Calculated properties

When Ba3SrZn2As2Sb2 in Pm is calculated with DFT (r2SCAN), the hole mass (harmonic mean over directions) is 0.215 m_e, the highest zone-centre vibration of the computed cell is 255.9 cm⁻¹ and the energy of mixing from Ba2ZnAsSb and Sr2ZnAsSb in the P21/m structure is 5.638 meV/atom. We ran DFT (r2SCAN) on BeCu2PbSe4 in I-42m and found that its formation energy is -0.42 eV per atom. When zincblende boron monophosphide (+2% uniaxial strain along [110]) is calculated with GFN1-xTB (tight binding), the calculated smallest direct gap is 2.855 eV. Experimentally, BP (F-43m) has a smallest direct gap of 4.25 eV (film, photo- and electroreflectance). When CaAs2 in P21/m is calculated with DFT (LDA), the bulk modulus is 54 GPa. We ran DFT (r2SCAN) on In2AlGa3As6 in P1 (on the lattice of In2AlGa3P6) and found that its static dielectric constant is 11.9. When IrNiPb4 in P4/mmm is calculated with hybrid DFT (HSE06), the volume is 23.5 Å³ per atom. We ran vdW-DF3-opt1 on HfIr in P4/mmm (on the lattice of NbIr) and found that its lowest optical phonon at the zone centre (negative if imaginary) is 124.1 cm⁻¹. We ran DFT (PBEsol) on SnGe in R-3m (+1% biaxial strain in the (0001) plane) and found that its volume is 29.2 Å³ per atom. When Hg4Mg3Se2Te5 in R3m is calculated with DFT (PBEsol), the formation energy is -0.48 eV per atom. We ran DFT (r2SCAN) on Hf6NiGa2 in P-62m and found that its lattice constant a is 7.710 Å, its lattice constant c is 3.351 Å, its density is 12.21 g/cm³ and its mean distance to the nearest neighbour is 2.745 Å. When W2MoGeC4 in P3m1 is calculated with r²SCAN-L, the volume is 12.7 Å³ per atom. When SrCa3S4 in P4/mmm (+1.5% uniaxial strain along [110]) is calculated with PET-OMat-S (machine-learned potential), the lowest optical phonon at the zone centre (negative if imaginary) is 72.75 cm⁻¹. When Ba2RuAlO6 in Fm-3m is calculated with WC (remark: not the ground state), the magnetic moment is 0.28 μB per atom. We ran DFT (PBEsol) on Rb4Li4TeSe3 in I4mm and found that its bulk modulus is 22 GPa. When ZrScPd4Zn6 in I4mm is calculated with DFT (r2SCAN), the volume is 15.5 Å³ per atom. We ran hybrid DFT (HSE06) on Fe3PdP in Pm-3m and found that its density of states within about 0.2 eV of the Fermi level is 0.201 states/eV per atom, its spin polarisation near the Fermi level is -49.87 % and its largest spin moment on one atom is 3.087 μB. We ran DFT (r2SCAN) on Ti2Pt2SnSi in P-4m2 and found that its formation energy is -0.98 eV per atom. When Ba2As in I4/mmm (-1.5% biaxial strain in the (100) plane) is calculated with DFT (PBEsol), the lowest optical phonon at the zone centre (negative if imaginary) is 20.93 cm⁻¹. When Zn5Se4Te in R3m is calculated with DFT (r2SCAN), the lowest optical phonon at the zone centre (negative if imaginary) is 34.83 cm⁻¹. When Na2CuNbS4 in I-42m is calculated with GW (G₀W₀@HSE06), the calculated band gap is 2.13 eV. We ran DFT (PBEsol) on Al5AsSb4 in R3m (at 1.5 GPa) and found that its volume is 27.2 Å³ per atom. When RbInO2 in R-3m (-1.5% uniaxial strain along [0001]) is calculated with SevenNet-0 (machine-learned potential), the volume is 16.1 Å³ per atom. We ran SevenNet-l3i5 (machine-learned potential) on Ba2AgSbO6 in I4/m and found that its shear modulus (Hill average) is 29.64 GPa, its Young's modulus (Hill average) is 80.21 GPa, its elastic constant C11 is 164.2 GPa, its elastic constant C12 is 69.63 GPa, its elastic constant C13 is 74.37 GPa and its elastic constant C33 is 91.71 GPa. We ran PET-OMat-S+D3(BJ) (machine-learned potential) on NaIrSe2 in R-3m (remark: without LO-TO splitting) and found that its highest zone-center phonon is 219 cm⁻¹. When InAl5P3Bi3 in P3m1 is calculated with DFT (r2SCAN) (remark: without LO-TO splitting), the highest zone-center phonon is 427 cm⁻¹. We ran PBEsol+DMFT on W3CrSi2C6 in P3m1 and found that its largest lasting moment of a d shell in the paramagnet is 1.497 μB and its largest instantaneous moment of a d shell is 2.350 μB. When GaAlN2 in Pmmn (-3% biaxial strain in the (100) plane) is calculated with GW (G₀W₀@HSE06), the calculated band gap is 4.11 eV. We ran PET-MAD-S 1.6+D3(BJ) (machine-learned potential) on CsLiMgTe2 in I-4m2 and found that its volume is 32.7 Å³ per atom. When Mo3AlGa2Sb3 in Fmm2 is calculated with DFT (r2SCAN) (remark: without LO-TO splitting), the highest zone-center phonon is 328 cm⁻¹. When Zr3CuAu2Ga3Sn3 in P-1 (-1% biaxial strain in the (010) plane) is calculated with DFT (r2SCAN), the longest distance from Au to its first shell of neighbours is 3.100 Å and the strain normal to the (010) plane is 1.129 %. We ran rVV10 on Zr3SSe3Te2 in P3m1 and found that its lowest optical phonon at the zone centre (negative if imaginary) is 19.25 cm⁻¹. We ran hybrid DFT (HSE06) on Cs2Mg2AsSb in P4mm and found that its calculated band gap is 1.54 eV.